First-principles data

In experiments on CoSi2 (Fm-3m), the work function is 4.4 eV.
Q: What does PBE give for CaF2-type cobalt disilicide (110) (5.7 Å film)?
A: The WF is 4.83 eV.

Q: What does PBEsol give for As substituting for Sn in SnC in Pnnm (12.5% As)?
A: The N(E) within ~0.4 eV of E_F is 0.218 states/eV per atom.

Q: What does PBEsol+D3(BJ) give for rhombohedral ordered MgS₀.₅Se₀.₅ (11-20) in R3m (8.3 Å film) (remark: doubtful: it includes the strain energy of another functional's geometry)?
A: The specific surface energy is 0.77 J/m2.

When YNi (Pnma) is measured, a = 7.12 Å (single crystal, single-crystal rotation and Weissenberg X-ray photographs, on the paper's own axes).
Task: estimate the PBEsol result for FeB-type YNi in Pnma.
Answer: lattice parameter along the a axis 7.069 angstrom, unit-cell edge length b 4.055 angstrom, c 5.410 angstrom, density 6.321 g/cc, mean nearest-neighbour distance 2.655 angstrom and minimum nearest-neighbour distance 2.470 angstrom

Task: estimate the r2SCAN result for hexagonal LaY (10-10) in P6₃/mmc (12.7 Å film) (remark: doubtful: it includes the strain energy of another functional's geometry).
Answer: specific surface energy 0.93 J/m2

Task: estimate the PBEsol result for Pb_In in tetragonal AuAg₉In₂ in P4/mmm (1 in 4) (remark: doubtful).
Answer: N(E) within ~0.4 eV of E_F 0.301 states/eV per atom

Task: estimate the PBE result for B_C in orthorhombic CsCNS in Pnma (25% B).
Answer: M_tot per cell 1 μ_B and largest atomic spin magnetic moment 0.247 μ_B

Q: What does PBE give for rhombohedral ordered Cd₀.₄Zn₀.₆S₀.₆Te₀.₄ in R3m?
A: The computed bandgap is 0.00 eV.

Q: What does PBEsol give for Vac_Sb (q = 0) (next to 4 Ga) in trigonal Ga₂AlPSb₂ in P3m1 (24-atom cell, from the pure elements) (remark: doubtful: it includes the strain energy of another functional's geometry)?
A: The E_form is 2.59 eV.

Task: estimate the SevenNet-l3i5 (machine-learned potential) result for Mn2GaB in Pmn21 (remark: without LO-TO splitting).
Answer: highest optical phonon frequency at Γ 632 cm-1

Task: estimate the HSE06@PBE result for B3 aluminum phosphide (110) (13.6 Å film).
Answer: EA 4.38 eV

Task: estimate the LDA result for a neutral S-on-Se antisite (site 2 of 7) in Sn4SSe7 in Pm (24-atom cell, from the pure elements).
Answer: E_form -0.24 eV

Task: estimate the rev-vdW-DF2 result for an isolated sheet of orthorhombic ordered Sn₀.₅Ge₀.₅S₀.₅Se₀.₅ in Pmc2₁ (2 layers).
Answer: computed bandgap 0.81 eV

Q: What does r2SCAN give for CuAl2-type Zr₂Fe?
A: The ΔH_f is 0.03 eV atom⁻¹.

Task: estimate the PW91 result for a neutral In interstitial in wurtzite InAs in P63mc (under -3% of biaxial strain in the (0001) plane, 36-atom cell).
Answer: computed energy separation between the highest filled and lowest empty states 0.000 eV

Q: What does PBEsol give for orthorhombic ordered Sc₀.₈Al₀.₂N in Immm?
A: The ΔH_f is -1.88 eV atom⁻¹.

Q: What does PBEsol+D3(BJ) give for a neutral Si-on-Ge antisite (site 1 of 2) in Ge2SnSiO8 in P1 (36-atom cell, from the pure elements) (remark: doubtful: it includes the strain energy of another functional's geometry)?
A: The E_form is -3.43 eV.

Q: What does PBEsol give for hexagonal Zr₃Al (0001) in P6₃/mmc (10.0 Å film)?
A: The N(E) within ~0.2 eV of E_F is 1.514 states/eV per atom.

Task: estimate the PBEsol result for Va_Ta (q = 0) in orthorhombic TaVO₄ in Cmmm (24-atom cell).
Answer: mean outward relaxation of the nearest neighbours around the defect 0.208 angstrom and largest atomic shift in the host crystal 0.274 angstrom

Task: estimate the r2SCAN+rVV10 result for hexagonal Al₄B₄N₄AsP₃ in P-6m2 (remark: doubtful: the gap is so narrow that the bands may be inverted).
Answer: m_e* 0.11 m0

Q: What does PBE give for cubic Na₂CdPb (110) in F-43m (5.3 Å film)?
A: The N(E) within ~0.2 eV of E_F is 0.230 states/eV per atom.

Q: What does MACE-MPA-0 (machine-learned potential) give for LaScTaNbO8 in C2?
A: The v_t (polycrystal) is 2.253 km s⁻¹ and the θ_D^el is 324.4 K.

Q: What does LDA give for Mn3Fe3Co2 in P-4m2 (remark: doubtful: it includes the strain energy of another functional's geometry)?
A: The ΔH_f is 0.13 eV atom⁻¹.

Task: estimate the r2SCAN result for an isolated sheet of Sb₂AsPO₈.
Answer: ΔE_mix vs. isostructural 2D SbAsO₄ and 2D SbPO₄ 6.763 meV atom⁻¹

Q: What does r2SCAN give for 6R-calcium disilicide (11-20) in R-3m (7.8 Å film)?
A: The N(E) within ~0.2 eV of E_F is 0.244 states/eV per atom.

Task: estimate the PBE result for cubic barium chloride (111) in Fm-3m (17.1 Å film).
Answer: mean nearest-neighbour distance 3.184 angstrom, slab thickness d between the centres of the outermost atoms 14.98 angstrom and minimum nearest-neighbour distance 3.167 angstrom

Task: estimate the r2SCAN result for the (001) surface of PdNiSi2 in P21/m (11.8 Å film).
Answer: specific surface energy 1.81 J/m2

Task: estimate the PBE result for InAlO3 in C2/m.
Answer: m_e* 0.24 m0

Task: estimate the PBEsol result for a (110) slab of niobium (Nb) (about 12 Å thick, with Mn for the outermost Nb).
Answer: N(E) within ~0.2 eV of E_F 1.226 states/eV per atom, spin polarisation in the vicinity of the Fermi level -20.24 % and largest atomic spin magnetic moment 3.478 μ_B

Task: estimate the PBE result for rock-salt calcium selenide (001) (11.8 Å film) (remark: doubtful: it includes the strain energy of another functional's geometry).
Answer: specific surface energy 0.36 J/m2

Task: estimate the PBE result for trigonal VW₂NbS₈ in P3m1.
Answer: N(E) within ~0.4 eV of E_F 0.297 states/eV per atom, spin polarisation in the vicinity of the Fermi level -14.35 % and largest atomic spin magnetic moment 0.822 μ_B

Task: estimate the PBEsol result for cubic Mn₂IrGe (110) in F-43m (6.2 Å film).
Answer: computed bandgap 0.00 eV